First-principles data

## Bi7Ni8CrY8 (space group F-43m)
r²SCAN results
site magnetic moment (max.): 3.65 μ_B
saturation magnetic polarisation J_s: 0.00 T
absolute value of the spin polarization at E_F: 0.00 %
E(lowest non-FM order) − E(FM): -65 meV per magnetic atom

## MgPuSb2 (space group P4/nmm)
r²SCAN results
site magnetic moment (max.): 5.27 μ_B
saturation magnetic polarisation J_s: 0.62 T
absolute value of the spin polarization at E_F: 90 %
E(lowest non-FM order) − E(FM): 19 meV per magnetic atom

## MoHf7Zn16O32 (space group C2/m)
r2SCANh results
remark: the magnetic order is undecided
site magnetic moment (max.): 1.13 μ_B
saturation magnetic polarisation J_s: 0.03 T

## Sc4SiS2 (space group R-3m)
r2SCAN+rVV10 results
site magnetic moment (max.): 0.34 μ_B
saturation magnetic polarisation J_s: 0.12 T
absolute value of the spin polarization at E_F: 1 %
E(lowest non-FM order) − E(FM): 6 meV per magnetic atom

## eta-Fe3Nb3N (space group Fd-3m)
r²SCAN results
site magnetic moment (max.): 2.74 μ_B
saturation magnetic polarisation J_s: 0.87 T
absolute value of the spin polarization at E_F: 89 %
E(lowest non-FM order) − E(FM): 87 meV per magnetic atom

## L12 NiFe3
r²SCAN results
site magnetic moment (max.): 2.94 μ_B
saturation magnetic polarisation J_s: 2.29 T
absolute value of the spin polarization at E_F: 74 %
E(lowest non-FM order) − E(FM): 110 meV per magnetic atom

## YMn2O5 (space group Pbam)
r²SCAN results
site magnetic moment (max.): 3.15 μ_B
saturation magnetic polarisation J_s: 0.00 T
E(lowest non-FM order) − E(FM): -31 meV per magnetic atom
measured: YMn2O5 (phase not stated): ordered moment = 2.78 μB (for Mn, 4.2 K, Mn4+ site, helical order, neutron diffraction)

## Ir2NiU (space group P4/mmm)
r²SCAN results
site magnetic moment (max.): 0.92 μ_B
saturation magnetic polarisation J_s: 0.07 T
absolute value of the spin polarization at E_F: 82 %

## Gd2ZrO5 (space group Pnma)
r²SCAN results
remark: the magnetic order is undecided
site magnetic moment (max.): 6.84 μ_B
saturation magnetic polarisation J_s: 0.00 T
E(lowest non-FM order) − E(FM): -2 meV per magnetic atom

## ZnRu5V4 (space group R-3m)
r²SCAN results
remark: the magnetic order is undecided
site magnetic moment (max.): 0.48 μ_B
saturation magnetic polarisation J_s: 0.10 T
absolute value of the spin polarization at E_F: 52 %
E(lowest non-FM order) − E(FM): 4 meV per magnetic atom

## NiBiSe (space group P213)
r²SCAN results
remark: the magnetic order is undecided
site magnetic moment (max.): 0.14 μ_B
saturation magnetic polarisation J_s: 0.03 T
absolute value of the spin polarization at E_F: 32 %
E(lowest non-FM order) − E(FM): 0.0 meV per magnetic atom

## 1T-chromium diselenide
vdW-DF-cx results
site magnetic moment (max.): 2.09 μ_B
saturation magnetic polarisation J_s: 0.00 T
absolute value of the spin polarization at E_F: 0.00 %
E(lowest non-FM order) − E(FM): -11 meV per magnetic atom

## GeRu3O8 (space group Immm)
r²SCAN results
site magnetic moment (max.): 1.02 μ_B
saturation magnetic polarisation J_s: 0.19 T
absolute value of the spin polarization at E_F: 57 %

## Fe5Ni2Li4O12 (space group P21)
r2SCAN+U results
site magnetic moment (max.): 3.95 μ_B
saturation magnetic polarisation J_s: 0.44 T
E(lowest non-FM order) − E(FM): -101 meV per magnetic atom

## Zn5Fe2 (space group C2/m)
r²SCAN results
site magnetic moment (max.): 2.69 μ_B
saturation magnetic polarisation J_s: 0.63 T
absolute value of the spin polarization at E_F: 8 %

## CrNb7Si8O32 (space group I-42m)
r²SCAN results
site magnetic moment (max.): 3.11 μ_B
saturation magnetic polarisation J_s: 0.21 T
absolute value of the spin polarization at E_F: 100 %
E(lowest non-FM order) − E(FM): 4 meV per magnetic atom

## Zr4PdCa23O32 (space group Cmmm)
r2SCAN0 results
remark: the magnetic order is undecided
site magnetic moment (max.): 1.39 μ_B
saturation magnetic polarisation J_s: 0.03 T

## NiBi2O6 (space group P42/mnm)
r2SCAN+U results
site magnetic moment (max.): 1.69 μ_B
saturation magnetic polarisation J_s: 0.00 T
E(lowest non-FM order) − E(FM): -12 meV per magnetic atom

## FeAl (iron monoaluminide) (space group P4/mmm)
r²SCAN results
site magnetic moment (max.): 2.46 μ_B
saturation magnetic polarisation J_s: 0.00 T
absolute value of the spin polarization at E_F: 0.00 %
E(lowest non-FM order) − E(FM): -111 meV per magnetic atom
measured: FeAl (Pm-3m): ordered moment = 0 μB (for Fe)

## 9R-barium manganite
r²SCAN results
site magnetic moment (max.): 2.43 μ_B
saturation magnetic polarisation J_s: 0.00 T
E(lowest non-FM order) − E(FM): -98 meV per magnetic atom
measured: BaMnO3 (hexagonal, P63/mmc): ordered moment = 3 μB (for Mn, 1.8 K)

## SnNiCu2O4 (space group P2/m)
r²SCAN results
site magnetic moment (max.): 1.63 μ_B
saturation magnetic polarisation J_s: 0.00 T
E(lowest non-FM order) − E(FM): -6 meV per magnetic atom

## Fe3NaO5 (space group Cmcm)
r2SCAN+U results
site magnetic moment (max.): 3.89 μ_B
saturation magnetic polarisation J_s: 0.00 T
E(lowest non-FM order) − E(FM): -181 meV per magnetic atom

## CuCa8Sr23O32 (space group Pmmm)
r2SCAN0 results
remark: the magnetic order is undecided
site magnetic moment (max.): 0.78 μ_B
saturation magnetic polarisation J_s: 0.01 T

## TaZn16Si15O48 (space group P1)
r²SCAN results
remark: the magnetic order is undecided
site magnetic moment (max.): 0.14 μ_B
saturation magnetic polarisation J_s: 0.01 T

## Fe4Nd2Ba2O11 (space group Cmmm)
HSE results
remark: 4f moments left out
site magnetic moment (max.): 3.88 μ_B
saturation magnetic polarisation J_s: 0.00 T
E(lowest non-FM order) − E(FM): -266 meV per magnetic atom

## Li16Tl15Zn16CrS32 (space group P1)
r²SCAN results
remark: the magnetic order is undecided
site magnetic moment (max.): 3.91 μ_B
saturation magnetic polarisation J_s: 0.03 T
E(lowest non-FM order) − E(FM): 0.0 meV per magnetic atom

## τ-manganese aluminum (space group P4/mmm)
r²SCAN results
site magnetic moment (max.): 3.16 μ_B
saturation magnetic polarisation J_s: 0.00 T
absolute value of the spin polarization at E_F: 0.00 %
E(lowest non-FM order) − E(FM): -48 meV per magnetic atom
measured: MnAl (L1_0, P4/mmm): saturation magnetisation = 0.704 T (298 K); MnAl (τ, P4/mmm): ordered moment = 1.94 μB (for Mn)

## La3N2 (space group P-3m1)
r2SCAN+rVV10 results
remark: the magnetic order is undecided
site magnetic moment (max.): 0.05 μ_B
saturation magnetic polarisation J_s: 0.07 T
absolute value of the spin polarization at E_F: 17 %

## Co4YB (space group P6/mmm)
revTPSS results
site magnetic moment (max.): 1.70 μ_B
saturation magnetic polarisation J_s: 0.61 T
absolute value of the spin polarization at E_F: 67 %
E(lowest non-FM order) − E(FM): 24 meV per magnetic atom
measured: ordered moment = 0.6 μB (powder, for Co, neutron diffraction), saturation moment per atom = 0.442 μB (CeCo4B type, 4.2 K)

## Fe3Y (space group R-3m)
r²SCAN results
site magnetic moment (max.): 2.69 μ_B
saturation magnetic polarisation J_s: 1.20 T
absolute value of the spin polarization at E_F: 47 %
E(lowest non-FM order) − E(FM): 92 meV per magnetic atom
measured: ordered moment = 1.77 μB (polycrystal, for Fe, 2 K, mean over Fe sites), saturation moment per atom = 1.33 μB (2 K, SQUID magnetometry)

## UPt (space group Cmcm)
r²SCAN results
site magnetic moment (max.): 2.29 μ_B
saturation magnetic polarisation J_s: 0.00 T
absolute value of the spin polarization at E_F: 0.00 %
E(lowest non-FM order) − E(FM): -13 meV per magnetic atom
measured: saturation moment per atom = 0.113 μB (CrB type)

## Sc2CuSi (space group P21/m)
r2SCAN+rVV10 results
site magnetic moment (max.): 0.20 μ_B
saturation magnetic polarisation J_s: 0.13 T
absolute value of the spin polarization at E_F: 36 %
E(lowest non-FM order) − E(FM): 10 meV per magnetic atom